DFT results

HSE06@PBE gives magnesium metasilicate (MgSiO3) in No. 12 (uniaxial strain ∥ [010]: +1.5%) a calculated Eg (direct) of 6.411 eV. When unstrained MgSiO3 (enstatite, Pbca) is measured, the band gap is 8.8 eV (300 K, normal-incidence specular reflectance).
BLYP gives SnWO5 in No. 107 (pressurized to 3 GPa) a calculated Eg (direct) of 1.826 eV.
hybrid DFT (HSE06) gives indium monosulfide (InS) in No. 194 a calculated Eg (direct) of 1.691 eV. Experiment gives InS (orthorhombic, Pnnm) a smallest direct gap of 2.58 eV (single crystal, 10 K, optical absorption).
HSE06@PBE predicts that Zr3Se2S4 in No. 2 ((001) in-plane biaxial strain of -0.5%) has a calculated Eg (direct) of 2.115 eV.
HSE06@PBE predicts that ordered MoSe0.25Te1.75 in No. 156 ((0001) in-plane biaxial strain of +0.5%) has a calculated Eg (direct) of 1.030 eV.
PBE0 gives InSc2N3 in No. 139 a calculated Eg (direct) of 2.400 eV.
DFT (PBEsol) predicts that a two-dimensional crystal of Hf2PtSnS8 has a calculated Eg (direct) of 1.326 eV.
hybrid DFT (HSE06) predicts that titanium nitride fluoride (TiNF) in No. 216 (at the lattice parameters of HfNF) has a calculated Eg (direct) of 3.327 eV.
DFT (PBE) predicts that Sc2GaN3 in No. 12 has a calculated Eg (direct) of 1.088 eV.
vdW-DF-cx predicts that δ-gallium selenide in No. 186 ((0001) in-plane biaxial strain of -1.2%) has a calculated Eg (direct) of 1.050 eV. In experiments on GaSe (P63mc), the band gap is 3.0 eV (film, 2 layers, 77 K, scanning tunnelling spectroscopy).
DFT (LDA) predicts that SrMgTi2O6 in No. 121 has a calculated Eg (direct) of 2.240 eV.
DFT (PBEsol) predicts that ordered Ge0.25Si0.75O2 in No. 10 ((010) in-plane biaxial strain of -2%) has a calculated Eg (direct) of 4.164 eV.
HSE06@PBE predicts that defect chalcopyrite zinc gallium selenide in No. 82 has a calculated Eg (direct) of 2.388 eV. Experimentally, ZnGa2Se4 (I-4) has a band gap of 2.2 eV (defect chalcopyrite, 298 K, approximate).
GW (G₀W₀@PBE) predicts that CsTlI2 in No. 123 has a calculated Eg (direct) of 4.202 eV.
SCAN predicts that MgCd4Se3Te2 in R3m has a calculated Eg (direct) of 0.695 eV.
DFT (LDA) gives ScAlGa2O6 in No. 146 a calculated Eg (direct) of 3.864 eV.